DFT results

We ran DFT (r2SCAN) on Cu4Te5Se (Pmmn) and found that its density ρ is 6.72 g cm⁻³, its energy above the convex hull of competing phases is 84 meV per atom, its cohesive energy (E_coh) is 2.96 eV/atom and its density of states at the Fermi level is 0.58 per eV per atom.

We ran DFT (r2SCAN) on TaNbMo2C2N2 (Pmm2) and found that its enthalpy of formation is -0.7 eV/atom.

When Na6BeO4 (P63mc) is calculated with DFT (r2SCAN), the V/N is 12 Å³/atom.

We ran Boltzmann equation in r2SCAN on Rb5AlO4 (Pnma) (temperature: 300) and found that its κl,avg (300 K, phonon BTE, r2SCAN) is 0.76 W/(m·K), its 300 K lattice thermal conductivity (LTC) in the lowest-κ direction from r2SCAN Boltzmann transport calculations is 0.65 W/(m·K), its κL anisotropy (max/min) at 300 K from the r²SCAN phonon BTE is 1.27, its average frequency-normalised phonon broadening at 300 K at the r2SCAN level is 5.3 % and its off-diagonal share of κ_lat at 300 K with the r2SCAN meta-GGA is 32 %.

We ran r2SCAN+DMFT at 600 K with no U on the anions on Ta2V4O9 (P-3c1) (double counting: following, bands: r2scan, kelvin: 600, wavelength: 633) and found that its energy gap of the paramagnetic state in the DFT+DMFT calculation of optical properties is 1.9 eV, its DMFT-calculated reflectivity R at λ = 633 nm is 19 %, its absorption coefficient at a wavelength of 633 nm from dynamical mean-field theory is 2.7 per μm, its photon energy at which an insulator's DMFT absorption coefficient reaches 5 μm⁻¹ is 2.2 eV and its DMFT solar absorptance of an insulating film 200 nm thick is 32 %.

When CsSbO(OH)4 (P-1) is calculated with DFT (r2SCAN), the V/N is 13 Å³/atom.

When SmTaO4 (Cmc21) is calculated with DFT (r2SCAN), the enthalpy of formation is -3.5 eV/atom.

When InMo(BO3)2 (R-3) is calculated with r2SCAN+U, the total magnetic moment per atom is 0.0 μB/atom.

We ran phonons alone in r2SCAN, at 300 K on Sc3CoGa11 (P4/mmm) (spin-orbit: if heavy) and found that its ρph(300 K) from r2SCAN with any SOC correction is 19.37 μΩ cm and its r2SCAN electron mean free path at 300 K, including any spin-orbit correction is 7.8 nm.

When Si3(BO3)4 (I-43d) is calculated with hybrid DFT (HSE06), the calculated smallest direct gap is 7.97 eV, the density ρ is 1.96 g cm⁻³ and the energy above the convex hull of competing phases is 15 meV per atom.

When layered LiCoO2 (R-3m) (temperature: 300) is calculated with DFT (r2SCAN), the lattice contribution to the thermal conductivity at 300 K, maximized over direction (Boltzmann equation, r2SCAN functional) is 40.34 W/(m·K), the lattice contribution to the thermal conductivity at 300 K (directional average, single isotope per element, r2SCAN + BTE) is 30.08 W/(m·K), the τ_4ph⁻¹/τ_tot⁻¹ for heat-carrying modes (r2SCAN-BTE, T = 300 K) is 15.0 %, the κ-weighted median phonon MFP (r2SCAN, BTE, 300 K) is 28.4 nm, the κL along a at 300 K (BTE, r2SCAN) is 40.34 W/(m·K) and the lattice thermal cond. κ_latt ∥ b (T = 300 K, r2SCAN, Boltzmann eq.) is 40.34 W/(m·K). As measured, it has a thermal conductivity of 4 W/(m K) (polycrystal, 280 K, steady-state).

We ran r2SCAN+U on KNiO2 (P-1) and found that its density ρ is 3.63 g cm⁻³ and its energy above the convex hull of competing phases is -8 meV per atom.

We ran G0W0@r2SCAN (with r2SCAN's spin-orbit coupling added) on TiBr2 (P63/mmc) and found that its calculated lowest direct G₀W₀ quasiparticle gap including SOC is 1.30 eV and its calculated energy difference between the lowest direct and fundamental quasiparticle gaps (G₀W₀ including spin–orbit coupling) is 0.27 eV.

We ran DFT (r2SCAN) on Tl3AsO4 (P63) and found that its total magnetic moment per atom is 0.0 μB/atom.

When Ag4CdSn (Amm2) is calculated with DFT (r2SCAN), the root-mean-square Fermi speed ⟨v_F²⟩^(1/2) is 11.38 10⁵ m/s, the plasma frequency for light polarized along a is 7.83 eV, the plasma frequency along the b axis is 6.73 eV and the ħω_p,c is 6.84 eV.

We ran hybrid DFT (HSE06) on Ti3Ge2O10 (Cmm2) and found that its calculated band gap is 3.2 eV.

We ran Boltzmann equation in PET-MAD, on a structure that the potential relaxed and DFT didn't on ZnGa2SiSb4 (I-42m) (temperature: 300) and found that its τ_4ph⁻¹/τ_tot⁻¹ for heat-carrying phonons at T = 300 K (machine-learned potential, Boltzmann equation) is 13.7 %, its cutoff MFP giving half of the total lattice thermal conductivity at 300 K by the BTE with a machine-learned force field is 876.9 nm, its phonon thermal conductivity along a at 300 K from the BTE with MLIP force constants is 30.51 W/(m·K), its MLIP-BTE κl ∥ b at 300 K is 30.51 W/(m·K) and its MLIP-based BTE lattice thermal conductivity along c at 300 K is 29.69 W/(m·K).

When MgCd2As2 (Ibca) is calculated with DFT (r2SCAN), the calculated smallest direct gap is 0.57 eV.

We ran PBEsol, with HSE06's band energies on GaAlTeSe (P63mc) (carriers: holes) and found that its acoustic scattering fraction of the p-type resistivity ρac/ρ (nearest 5%) is 20 % and its hole density-of-states effective mass (HSE06 bands) is 1.13 m_0.

We ran DFT (r2SCAN) on BiSbCl6 (Pmn21) and found that its shear elastic modulus is 6 GPa and its Young's modulus (Y) is 14 GPa.

We ran r2SCANh on LiGaAl3P3S2 (Cmc21) and found that its static dielectric constant ε0 is 8.

When rutile NbO2 (P42/mnm) (double counting: following, bands: r2scan, kelvin: 600) is calculated with r2SCAN+DMFT at 600 K, paramagnetic, with an assumed rate for phonons (remark: with mostly assumed scattering), the ρ_DMFT(600 K) is 41 μΩ cm and the thermoelectric power calculated within DMFT at 600 K is 3 uV/K.

When Be2TeSe (I-42d) (temperature: 300, mass of: Be, mass: 24.3) is calculated with Boltzmann equation in r2SCAN+rVV10, with Be's mass set to 24.3, the average lattice thermal conductivity at 300 K (BTE, r2SCAN) with the atomic mass of one element changed is 40.25 W/(m·K), the largest eigenvalue of κ_lat (r2SCAN, phonon BTE, T = 300 K, one element's mass altered) is 40.74 W/(m·K), the smallest principal component of the lattice thermal conductivity tensor at 300 K from the Boltzmann transport equation with r²SCAN and a modified mass for one element is 40.00 W/(m·K), the lattice thermal conductivity anisotropy κ_max/κ_min at 300 K with one element's mass changed (BTE, r2SCAN) is 1.02, the isotopically pure average lattice thermal conductivity at 300 K (r2SCAN, BTE, one element's mass changed) is 46.84 W/(m·K) and the average phonon linewidth-to-frequency ratio at 300 K from the r2SCAN Boltzmann transport equation with the mass of one element modified is 0.35 %.

We ran DFT (r2SCAN) on VW3 (Fm-3m) and found that its K0 is 291 GPa.